Calculated properties

Within WC, Ba2ScGaO4F2 [I4/mmm] ((110) in-plane biaxial strain of +1%) is found to have a conduction-band effective mass of 0.46 m_e. Within PBE, Fe5MnO8 [F-43m] is found to have a density of electronic states g(E) within roughly 0.4 eV on either side of the Fermi level of 0.429 states/eV per atom, a spin polarization around the Fermi energy of -77.10 % and a maximum local spin moment of 3.676 μB. Within HSEsol, Sn4S3Se5 [Cm] (-2% biaxial strain in the (100) plane) is found to have a calculated E_gap of 1.14 eV. As measured, YNbO4 (C2/c) has a volume of 12.22 Å³/atom (diffraction). fergusonite YNbO4 [C2/c] was studied in vdW-DF, where its volume per atom equals 13.1 Å3/atom.